DFT results

Formula, Space group, Theory, Result, expt.
ZrTiRh2, P4/mmm, r2SCAN, intraband plasma frequency 4.68 eV; Fermi velocity vF (rms) 3.86 ×10⁵ m/s; product of electrical resistivity ρ and carrier mean free path λ 10.1 ×10⁻¹⁶ Ω m²; min. plasma freq. 4.59 eV; Drude plasma energy (maximum over directions) 4.72 eV; resistivity × MFP along the best axis 9.38 ×10⁻¹⁶ Ω m², -
CsAg5F8, C2/m, r2SCAN, 5p orbital population per Cs atom (occupied states) 6.0; Cs 5p-band center vs. EF (occupied states) -7.06 eV; 4d orbital population per Ag atom (occupied states) 9.7; Ag 4d-band center vs. EF (occupied states) -1.98 eV; 2p orbital population per F atom (occupied states) 5.7; F 2p-band center vs. EF (occupied states) -3.87 eV, -
La6IrCl11, C2/m, r2SCAN+rVV10, 5d orbital population per La atom (occupied states) 1.7; occupied La 5d band center relative to the valence band maximum -3.60 eV; 4f orbital population per La atom (occupied states) 0.2; occupied La 4f band center relative to the valence band maximum -3.46 eV; 5d orbital population per Ir atom (occupied states) 7.7; occupied Ir 5d band center relative to the valence band maximum -2.66 eV, -
Pb2(Se2)(SeH)2, P1, r2SCAN+rVV10, hole effective mass at 9° from [101] 0.32 m_e; hole mass 23° off the bc-plane normal 0.58 m_e; hole effective mass mh* at 15° from the b* axis 1.1 m_e, -
quaternary Heusler MnFeNiGa, -, r2SCAN, Js 0.95 T; spin polarization at the Fermi level -18 %, "saturation moment per atom 0.8625 μB (5 K, SQUID magnetometry)"
La3Pt2Ga4, C2/m, r2SCAN, optical absorption per unit volume of a small spherical particle in water between 400 and 700 nm 20 μm²/μm³; optical absorption per unit volume of a small spherical particle in water between 700 and 1350 nm 5.4 μm²/μm³, -
BaScSe2F, P4/mmm, r2SCAN, magnitude of CQ(Sc) 10.0 MHz; Sc NQR frequency ν_NQR (highest line) 2.15 MHz; electric field gradient Vzz at Se 5.33 ×10²¹ V/m²; ηQ(Se) 0.85; electric field gradient Vzz at F 5.91 ×10²¹ V/m²; ηQ(F) 0.00, -
eulytine (bismuth orthosilicate), -, r2SCAN, average Bi Bader charge 2.07 e; average Si Bader charge 3.31 e; average O Bader charge -1.52 e, -